## Bi3SbSe2Te4 [R3m]
r2SCAN+D3(BJ) results
lowest Γ-point phonon frequency excluding acoustic modes (imaginary reported as negative): 15.93 cm-1

## SrPbFeNbO6 [F-43m]
r2SCAN+SOC results
remark: not the ground state
net magnetization: 0.50 Bohr magnetons per atom

## Li2AgAsS4 [I-42m]
DD-RSH-CAM results
calculated direct band gap: 3.593 eV

## Hf4SiC2As [P-6m2], fixed Ti4SiC2As cell
rev-vdW-DF2 results
average DOS within approximately ±0.2 eV of the Fermi level: 0.306 states/eV per atom

## B2Al2PAs3 [Cm]
DFT-PBEsol results
longitudinal sound velocity v_l (polycrystalline): 6.739 km s⁻¹
polycrystalline shear wave velocity: 3.991 km s⁻¹
Debye temperature from elastic constants: 507.2 K

## ordered In2S2Te0.5Se0.5 [C2/m]
MGGAC results
calculated VBM–CBM gap: 0.73 eV

## ScGa2Cu3O6 [C2/m]
DFT-PBEsol results
remark: doubtful: it relaxed to a cell whose proportions differ from the given one's by over 8%
longitudinal sound velocity v_l (polycrystalline): 6.346 km s⁻¹
polycrystalline shear wave velocity: 3.058 km s⁻¹
Debye temperature from elastic constants: 453.4 K

## BaCuZnAl [R3m]
HSE03 results
remark: without LO-TO splitting
highest phonon wavenumber at q = 0 (without LO–TO splitting): 289 cm-1

## Cd2Hg3S5 [R3m]
DFT-PBEsol results
lowest Γ-point phonon frequency excluding acoustic modes (imaginary reported as negative): 20.01 cm-1

## Rb2YSbTe4 [P2/m], fixed K2YSbTe4 cell
evGW0@r2SCAN results
calculated direct band gap: 2.083 eV

## GdSeF [P4/nmm]
B3LYP results
maximum local spin moment: 6.860 Bohr magnetons

## full-Heusler VMn2Si, P = 7.5 GPa
DFT-PBEsol results
mean atomic volume: 10.7 Å^3/atom

## ordered Zn0.5Cd0.5O [P4/mmm], uniaxial [001] strain of +2.4%
PBEsol+U results
mean atomic volume: 11.4 Å^3/atom

## rutile-type ZrO2 [P4_2/mnm], P = 2 GPa
hybrid DFT (HSE06) results
calculated direct band gap: 5.189 eV
measured: ZrO2 (monoclinic, P21/c) at ambient pressure: smallest direct gap 5.3 eV (electron energy loss spectroscopy)

## TaTi2Mo9 [Immm]
hybrid DFT (HSE06) results
calculated VBM–CBM gap: 0.00 eV

## Ca6SeS5 [P-62m]
DFT (r2SCAN) results
E_form: -2.36 eV atom⁻¹

## TaO [R-3m]
DFT-PBEsol results
mean atomic volume: 10.9 Å^3/atom
measured: TaO (Fm-3m): volume 10.81 Å³/atom (diffraction)

## NbB4 [P6_3/mmc]
HISS+SOC results
lowest Γ-point phonon frequency excluding acoustic modes (imaginary reported as negative): 146.3 cm-1

## CdS [R3m]
r2SCAN+D4 results
lowest Γ-point phonon frequency excluding acoustic modes (imaginary reported as negative): 37.57 cm-1
mean electronic dielectric constant ε_∞: 5.426
isotropically averaged refractive index n(λ → ∞): 2.329
measured: CdS (P63mc): refractive index 2.32; CdS (wurtzite, P63mc): electronic permittivity 5.2 (298 K)

## CsKLiBi [R3m]
r2SCAN+rVV10 results
mean atomic volume: 42.1 Å^3/atom

## L21 FeCo2Ga, +1.6% equibiaxial strain in (001)
hybrid DFT (HSE06) results
mean atomic volume: 12.3 Å^3/atom
measured: unstrained FeCo2Ga (Fm-3m): volume 11.80 Å³/atom (diffraction)

## BaSnAs [P21/m]
DFT-PBEsol results
remark: doubtful: it relaxed to a cell whose proportions differ from the given one's by over 8%; without LO-TO splitting
highest phonon wavenumber at q = 0 (without LO–TO splitting): 185 cm-1

## Ba2RhVO6 [Fm-3m], fixed Ba2RhNbO6 cell
DFT-PBEsol results
remark: doubtful: the gap is so narrow that the bands may be crossed or inverted
calculated VBM–CBM gap: 0.13 eV

## HfMnCu3Zn [R3m]
LAK results
remark: not the ground state
average DOS within approximately ±0.4 eV of the Fermi level: 0.548 states/eV per atom
electron spin polarization in an energy window around E_F: -46.51 %
maximum local spin moment: 3.700 Bohr magnetons

## Al2SSe2 [C2/m]
r2SCAN+D4 results
remark: doubtful: it includes the strain energy of another functional's geometry
ΔE (vs. Imm2 phase): 41.32 meV atom⁻¹

## CdZn2S3 [Cc]
hybrid DFT (HSE06) results
calculated VBM–CBM gap: 2.77 eV

## ordered Sr2Zn0.5Cd0.5Bi2 [Cm], +2.4% equibiaxial strain in (001)
DFT (r2SCAN) results
lattice parameter a: 18.48 Å
b-axis lattice constant: 4.946 Å
c: 7.759 Å
mass density: 6.388 g cm⁻³
mean nearest-neighbor separation: 3.125 Å
minimum first-shell distance around Cd: 2.979 Å

## Sr6In2GaSi3 [C2]
DFT-PBEsol results
mean atomic volume: 30.1 Å^3/atom

## ZrIr5P [P4/mmm]
DFT-PBEsol results
intrinsic resistivity at 300 K: 12.4 μΩ·cm

## MgGa2SeSTe2 [P1]
MACE-MPA-0 (machine-learned potential) results
lowest Γ-point phonon frequency excluding acoustic modes (imaginary reported as negative): 61.24 cm-1

## ordered In0.25Ga0.25Al0.5P [P-42m]
DFT-PBEsol results
remark: without LO-TO splitting
highest phonon wavenumber at q = 0 (without LO–TO splitting): 425 cm-1

## 4H-SiC, P = 7.5 GPa
DFT-PBEsol results
remark: without LO-TO splitting
highest phonon wavenumber at q = 0 (without LO–TO splitting): 942 cm-1
measured: SiC (3-layer polytype, F-43m) at ambient pressure: highest zone-centre phonon 795 cm⁻¹ (Raman)